Calculated properties

Q: What does r²SCAN give for KSrPdH4 (space group I4mm)?
A: The V/N is 14.8 Å³ per atom.

Q: What does r2SCAN+rVV10 give for rhombohedral HfTiIr₂As₂ (space group R3m)?
A: The V/N is 17.9 Å³ per atom.

Task: estimate the r²SCAN result for monoclinic RbTeO₂F (space group Cm).
Answer: V/N 19.7 Å³ per atom

Q: What does r2SCAN+rVV10 give for monoclinic Na₃Y₄Ir₂I₆ (space group Pm)?
A: The V/N is 30.6 Å³ per atom.

Q: What does r2SCAN+rVV10 give for tetragonal Sc₂RhBr₂ (space group I4/mmm)?
A: The V/N is 21.2 Å³ per atom.

Q: What does r²SCAN give for tetragonal YRu₂Ga₂B (space group P4/mmm)?
A: The V/N is 15.6 Å³ per atom.

Task: estimate the r²SCAN result for KScTe2 (space group R-3m).
Answer: V/N 32.6 Å³ per atom

Experimentally, SrSi2 (P4332) has a volume of 23.26 Å³/atom (diffraction).
Task: estimate the r²SCAN result for trigonal SrSi₂ (space group P-3m1) (spin-restricted).
Answer: V/N 23.5 Å³ per atom

Task: estimate the r2SCAN+rVV10 result for orthorhombic SnIBr (space group Pnma).
Answer: V/N 34.2 Å³ per atom

Task: estimate the r2SCAN+rVV10 result for orthorhombic NaHgSb (space group Pnma).
Answer: V/N 29.7 Å³ per atom

Task: estimate the r²SCAN result for orthorhombic LaLuSc₂O₆ (space group Pmc2₁).
Answer: V/N 12.6 Å³ per atom

Task: estimate the r²SCAN result for hexagonal Mo₃SiP₂ (space group P-62m).
Answer: V/N 14.6 Å³ per atom